Simulation summary

Compound; Symmetry; Case; measured; Theory; Remark; Result
AlN:In (25 cat%), layered hexagonal structure with the layers fixed flat; -; zero external stress, random alloy modelled by one Al36In12N48 SQS; -; DFT (PBEsol); not checked against measurements; "lattice constant a 3.399 Å; lattice constant c 4.417 Å"
tetragonal CaNi2Si2; I4/mmm, #139; -; a = 3.987, c = 9.672 Å (diffraction); DFT (r2SCAN); -; "lattice constant a 3.9611 Å; lattice constant c 9.6457 Å"
wurtzite Al0.67Sc0.33N doped with 8.33% B on the cation sites; -; (0001) growth plane, +2% biaxial strain, disorder represented by a single quasi-random Al28Sc16B4N48 supercell; -; DFT (PBEsol); not checked against measurements; "lattice constant a 3.317 Å; lattice constant c 4.743 Å"
Zr5Pb3Te; P63/mcm; -; -; DFT (r2SCAN); -; "lattice constant a 8.843 Å; lattice constant c 6.197 Å"
Pca2₁ HfO2 with 12.5% Fe on cation sites, compensated by vacancies on 3.12% of O sites; -; zero external stress, random alloy modelled by one Hf28Fe4O62 SQS; -; DFT (LDA); not checked against measurements; "lattice constant a 5.172 Å; lattice constant b 4.961 Å; lattice constant c 4.997 Å"
zb-ZnO:Li,B with Li on 16.7% and B on 16.7% of cation sites; -; zero external stress, random alloy modelled by one Zn32Li8B8O48 SQS; -; DFT (LDA); not checked against measurements; lattice constant a 4.341 Å
Pca2₁ Hf0.5Zr0.5O2 with 6.25% Mg on cation sites, compensated by vacancies on 3.12% of O sites; -; (001) growth plane, +2% biaxial strain, disorder represented by a single quasi-random Hf15Zr15Mg2O62 supercell; -; DFT (LDA); not checked against measurements; "lattice constant a 5.270 Å; lattice constant b 5.102 Å; lattice constant c 4.967 Å"
orthorhombic Ag2Sr; Imma, #74; a is the shortest and c the longest lattice vector; a = 4.817, b = 7.71, c = 8.263 Å (diffraction, on the paper's own axes); DFT (r2SCAN); -; "lattice constant a 4.815 Å; lattice constant b 7.710 Å; lattice constant c 8.252 Å"
Pca2₁ HfO2 with 6.25% Gd on cation sites, compensated by vacancies on 1.56% of O sites; -; zero external stress, random alloy modelled by one Hf30Gd2O63 SQS; -; DFT (PBEsol); not checked against measurements; "lattice constant a 5.247 Å; lattice constant b 5.036 Å; lattice constant c 5.074 Å"
orthorhombic Ba2Cu3P4; Ibam, #72; c < a < b setting; -; DFT (r2SCAN); -; "lattice constant a 9.342 Å; lattice constant b 12.363 Å; lattice constant c 6.189 Å"
B20 AlPt; P2_13, #198; -; a = 4.864 Å (FeSi type (B20)); DFT (r2SCAN); -; lattice constant a 4.8796 Å
polar orthorhombic (Pca21) HfO2 with Ti on 18.8% of the cation sites; -; stress-free, one quasi-random Hf26Ti6O64 cell; -; r²SCAN+rVV10; not checked against measurements; "lattice constant a 5.208 Å; lattice constant b 4.959 Å; lattice constant c 5.003 Å"
cubic rocksalt (B1) ZnO with sodium and aluminum substituting 16.7% and 16.7% of the cations, respectively; -; zero external stress, random alloy modelled by one Zn32Na8Al8O48 SQS; -; DFT (LDA); not checked against measurements; lattice constant a 4.205 Å
layered hexagonal (held flat) GaN with In on 8.33% of the cation sites; -; stress-free, one quasi-random Ga44In4N48 cell; -; DFT (PBEsol); not checked against measurements; "lattice constant a 3.339 Å; lattice constant c 4.762 Å"
wurtzite GaN with Gd on 33.3% of the cation sites; -; (0001) film at +3% biaxial strain, one quasi-random Ga32Gd16N48 cell; -; DFT (LDA); not checked against measurements; "lattice constant a 3.474 Å; lattice constant c 5.133 Å"
wurtzite Al0.83Sc0.17N with Y on 4.17% of the cation sites; -; stress-free, one quasi-random Al38Sc8Y2N48 cell; -; DFT (LDA); not checked against measurements; "lattice constant a 3.190 Å; lattice constant c 4.984 Å"
(Mg, Nb) co-doped layered hexagonal GaN with 33.3% Mg and 16.7% Nb on the cation sites, layers held flat; -; zero external stress, random alloy modelled by one Ga24Mg16Nb8N48 SQS; -; DFT (PBEsol); not checked against measurements; "lattice constant a 3.472 Å; lattice constant c 4.443 Å"
(Ca, Si) co-doped layered hexagonal AlN with 8.33% Ca and 8.33% Si on the cation sites, layers held flat; -; film constrained in plane to the (0001) net of the wurtzite phase, equibiaxial strain +2%, alloy modeled by one Al40Ca4Si4N48 SQS; -; DFT (PBEsol); not checked against measurements; "lattice constant a 3.212 Å; lattice constant c 4.355 Å"
cubic PdSc2; Fd-3m, #227; -; a = 12.442 Å (E9_3); DFT (r2SCAN); -; lattice constant a 12.449 Å
columnar-ordered Sc-substituted wurtzite AlN (Sc on 25% of cation sites, filled columns parallel to the c axis); -; Al36Sc12N48 supercell, zero stress; -; DFT (LDA); -; "lattice constant a 3.201 Å; lattice constant c 4.947 Å"
Pca2₁ Hf0.5Zr0.5O2 with 6.25% Fe on cation sites, compensated by vacancies on 1.56% of O sites; -; zero external stress, random alloy modelled by one Hf15Zr15Fe2O63 SQS; -; DFT (r2SCAN); not checked against measurements; "lattice constant a 5.261 Å; lattice constant b 5.043 Å; lattice constant c 5.082 Å"
NbNi3; Pmmn; axes a < c < b; a = 4.26, b = 5.116, c = 4.565 Å (diffraction, on the paper's own axes); DFT (r2SCAN); -; "lattice constant a 4.215 Å; lattice constant b 5.064 Å; lattice constant c 4.511 Å"
Ruddlesden-Popper Ba2ZrO4; -; stress-free, space group P42/ncm, the ideal Ruddlesden-Popper cell's axes a ≤ b; -; DFT (PBEsol); functionals give different space groups; "lattice constant a 4.175 Å; lattice constant b 4.175 Å; lattice constant c 13.321 Å; volume per formula unit 116.10 Å³"
anatase TiO2 with 1 La for Ti and 1 P for Ti in 8 formula units; -; lowest arrangement found, stress-free, space group P1, the ideal anatase cell's axes a ≤ b; -; r²SCAN+rVV10; "not checked against measurements; the anatase cell is probably only metastable; the anatase cell is partly reconstructed"; "lattice constant a 3.824 Å; lattice constant b 3.873 Å; lattice constant c 10.255 Å; volume per formula unit 37.75 Å³; largest deviation of a cell angle from 90° 4.9 degrees"